Simulation summary

carbon dioxide in R-3c, at 1 GPa by Hartree-Fock => calculated band gap 16.9 eV
ZrS2 in R-3m by PBEsol0 => calculated band gap 2.2 eV; vs experiment: ZrS2 (1T, P-3m1): band gap 1.7 eV